First-principles data

Task: estimate the GGA-PBEsol result for ordered CdS0.5Se0.5 (P-4m2, No. 115) (+4.5% biaxial strain in the (001) plane).
Answer: lowest optical phonon frequency at Γ (imaginary shown as negative) 49.54 1/cm

Task: estimate the GFN1-xTB (tight binding) result for ordered In0.5Ga1.5O3 (R3, No. 146) (+2% biaxial strain in the (0001) plane).
Answer: volume 11 Å^3/atom

Task: estimate the GGA-PBEsol result for ordered In0.25Ga0.75N (P-4m2, No. 115).
Answer: volume 12 Å^3/atom

Task: estimate the PBE+D3(BJ) result for 3R-WS2 (R3m) (+2% biaxial strain in the (10-10) plane, other dimensions held).
Answer: strain energy Es 6.873 meV atom⁻¹ and half-trace of the in-plane stress tensor (compression negative) 2.990 GPa

Q: What does GGA-PBE give for Al2TiAg (P-6m2, No. 187)?
A: The E_f is -0.2 eV/atom.

Task: estimate the revPBE result for LiMgP (Pnma, No. 62).
Answer: conduction-band effective mass 0.31 m_0

Q: What does rigid-ion Morse (force field) give for LiNbO3-type ZnGeO3?
A: The volume is 9 Å^3/atom.

Task: estimate the r²SCAN result for TiSi2 (Immm, No. 71) (remark: doubtful: it includes the strain energy of another functional's geometry).
Answer: total energy with respect to the Fddd structure 173.0 meV atom⁻¹

Q: What does PBE+D3(BJ) give for IrNiCl6 (C2, No. 5)?
A: The unit cell dimension a is 5.966 Å, the lattice parameter b is 10.34 Å, the c-axis lattice parameter is 5.925 Å, the ρ is 4.462 g/cm^3, the average nearest-neighbor distance ⟨dNN⟩ is 2.333 Å and the conventional unit cell angle β is 109.2 degrees.

Task: estimate the GFN1-xTB (tight binding) result for In4As3P (P-43m) (+1.5% uniaxial strain along [001]).
Answer: strain energy Es 0.575 meV atom⁻¹ and σ_uniaxial (tensile > 0) 0.466 GPa

Q: What does GGA-PBE give for SnGe3Si2N8 (Imm2) (-1% biaxial strain in the (001) plane)?
A: The conduction-band effective mass is 0.26 m_0.

Task: estimate the SevenNet-0 (machine-learned potential) result for ZrAl2CaO6 (R32, No. 155).
Answer: E_f -3.1 eV/atom

Task: estimate the PBE+D3(BJ) result for ReV3S8 (Pmm2, No. 25).
Answer: E_f -1.0 eV/atom

Task: estimate the r²SCAN result for Zn3Ge3P4F4 (Imm2, No. 44) (at 6 GPa).
Answer: calculated band gap 0.0 eV

Task: estimate the WC result for AuCa2N (Fm-3m, No. 225) (at 5 GPa) (remark: doubtful: the gap is so narrow that the bands may be inverted).
Answer: conduction-band effective mass 0.13 m_0

Q: What does r²SCAN give for cubic diamond (C) (-1% biaxial strain in the (001) plane)?
A: The volume is 6 Å^3/atom.
As measured, unstrained C (Fd-3m) has a volume of 5.67 Å³/atom (303 K, diffraction).